DFT results

Ru₂Se₃S (space group P2₁) / r²SCAN+rVV10 / density: 7.73 g/cm³ / energy above competing phases: 22 meV/atom / cohesive energy: 4.67 eV/atom
Ru₂GaAlSi (space group I4mm) / r2SCAN / net moment: 0.0 μB per atom
CsMgTeBr (space group P4̄2m) / r²SCAN+rVV10 / volume: 38 Å³ per atom
NaSbN₂ (space group Pna2₁) / r²SCAN+rVV10 / density: 4.66 g/cm³ / energy above competing phases: 268 meV/atom / cohesive energy: 3.35 eV/atom
AgPN2 (space group I-4m2) / r2SCAN / calculated band gap: 1.4 eV
Mg₃Ni₂ (space group P2₁/m), (110) surface plane, nonmagnetic calculation / r2SCAN / surface energy: 1.1 J/m²
NaHf₄Sn₂B₆ (space group P3̄m1) / r2SCAN / energy of formation: -0.8 eV per atom
MnRh₂ZnSb (space group P4/nmm) / r2SCAN / shear modulus: 49 GPa / Young's modulus: 129 GPa
KNaNi₂Rh₂AlSi₃ (space group P4mm) / r²SCAN+rVV10 / density: 4.59 g/cm³ / energy above competing phases: 208 meV/atom / cohesive energy: 4.56 eV/atom / states at Fermi level: 0.29 per eV per atom
BiHf₄Zr₃O₁₆ (space group P1) / r2SCAN / volume: 12 Å³ per atom
ZnMoTeO₆ (space group P2₁2₁2) / r2SCAN / shear modulus: 31 GPa / Young's modulus: 78 GPa
NaBiS₂ (sodium bismuth sulfide) (space group C2/c) / r²SCAN+rVV10 / calculated least direct gap: 1.59 eV [experiment: NaBiS2 (alloy, Fm-3m): band gap = 1.4 eV (nanostructure, optical absorption)]
PbBi₂CdMn₄Al₂O₁₆ (space group Pm) / r²SCAN+rVV10 / shear modulus: 52 GPa / Young's modulus: 135 GPa
Ga(NO₂)₃ (space group R3̄c) / G₀W₀@r²SCAN (with r²SCAN's spin-orbit coupling added) / calculated least direct gap by G0W0 with spin-orbit coupling: 7.13 eV / calculated excess of the least direct gap over the band gap by G0W0 with spin-orbit coupling: 0.00 eV
BaMg₃GeN₄ (space group P1̄) / r2SCAN / energy of formation: -0.9 eV per atom
FeVO3 (space group R-3), face: (0 1 2) / r²SCAN+U / overpotential of oxygen evolution: 1.15 V / free energy of the step from OH to O: 2.38 eV / free energy of adsorbed OH: 0.55 eV
Sc4Ir5Ga (space group P4/mmm), (110) surface / r2SCAN / work function: 4.3 eV
SrMg₂Se₃ (space group P3̄m1) / r²SCAN+rVV10 / net moment: 0.0 μB per atom
NdBN₂ (space group R3̄c) / r2SCAN / energy of formation: -1.5 eV per atom
MgZnAlO₂(BO₃) (space group P2/m) / r2SCAN / net moment: 0.0 μB per atom
Ge4TeSe3 (space group Pmn21), (100) surface / r²SCAN+rVV10 / surface energy: 0.3 J/m²
AgPH2S (space group P2) / r²SCANh / volume: 18 Å³ per atom
CsNi₄P₃ (space group P4/mmm) / r2SCAN / mean surface energy of the equilibrium shape: 0.53 J/m² / share of the equilibrium shape on its main form of face: 56 % / flatness of the equilibrium shape: 2.47 / elongation of the equilibrium shape: 1 / sphericity of the equilibrium shape: 0.77 / formation energy of a 5 nm particle: -0.446 eV per atom
SmTlSi (space group Cmcm) / r²SCAN+rVV10 / energy of formation: -0.6 eV per atom